Calculated properties

WO3 (No. 9) by r2SCAN (remark: without LO-TO splitting) => highest zone-center phonon 1005 cm-1
beta-SrBr2 by r2SCAN+rVV10 (remark: without LO-TO splitting) => highest zone-center phonon 119 cm-1
CaMg5Sb4 (No. 119) by r2SCAN+rVV10 (remark: without LO-TO splitting) => highest zone-center phonon 295 cm-1
KAsF6 (No. 148) by r2SCAN+rVV10 (remark: without LO-TO splitting) => highest zone-center phonon 682 cm-1 [measured: highest zone-centre phonon = 703 cm⁻¹ (powder, infrared absorption)]
KIn(OH)4 (I-4) by r2SCAN (remark: without LO-TO splitting) => highest zone-center phonon 3412 cm-1
GeBr2 (No. 62) by r2SCAN (remark: without LO-TO splitting) => highest zone-center phonon 235 cm-1
Li3ICl6 (No. 2) by r2SCAN+D4 (remark: without LO-TO splitting) => highest zone-center phonon 388 cm-1
KAuSe (No. 63) by r2SCAN (remark: without LO-TO splitting) => highest zone-center phonon 231 cm-1